* Ta$_{10}$VMo (#12): PBEsol bulk modulus 212 GPa
* rutile GeO2 (P42/mnm), +2.4% uniaxial strain along [110]: r2SCAN mean transverse strain -0.240 %
* CoCuSn$_4$ (#123): r2SCAN lattice constant a 4.428 Å, lattice constant c 6.286 Å, density 8.049 g/cm³, mean distance to the nearest neighbour 2.696 Å
* ordered In$_{0.6}$Al$_{0.4}$P$_{0.8}$Sb$_{0.2}$ (#44), +1.6% axial strain along [100] at fixed cross-section: r2SCAN lowest optical phonon at the zone centre (negative if imaginary) 47.11 cm⁻¹
* hexagonal Mn$_3$Ge, +1.6% equibiaxial strain in (0001): LDA+SOC calculated band gap 0.00 eV; vs expt.: unstrained Mn3Ge (phase not stated): band gap 0 eV (a metal, no gap)
* Dy$_2$AsO$_2$ (#139), lattice fixed to that of Sc$_2$AsO$_2$: r2SCAN density of states within about 0.2 eV of the Fermi level 0.493 states/eV per atom, spin polarisation near the Fermi level -69.37 %, largest spin moment on one atom 4.876 μB
* ordered HgSe$_{0.75}$Te$_{0.25}$ (#8): Stillinger-Weber (force field) volume 29.5 Å³/atom
* NaAlSbH (#160): PET-MAD-S 1.6 (machine-learned potential) lowest optical phonon at the zone centre (negative if imaginary) 76.24 cm⁻¹
* Zr2S3Te (P3m1): rVV10 (remark: without LO-TO splitting) highest zone-center phonon frequency 314 cm-1
* Au2TeS (Cmc21): PBEsol lowest optical phonon at the zone centre (negative if imaginary) 22.95 cm⁻¹
* Rb$_2$LiGaF$_6$ (#225): r2SCAN volume 13.6 Å³/atom; vs expt.: Rb2LiGaF6 (R-3m): volume 14.17 Å³/atom (diffraction)
* VMoP$_2$ (#164): PBEsol (remark: without LO-TO splitting) highest zone-center phonon frequency 451 cm-1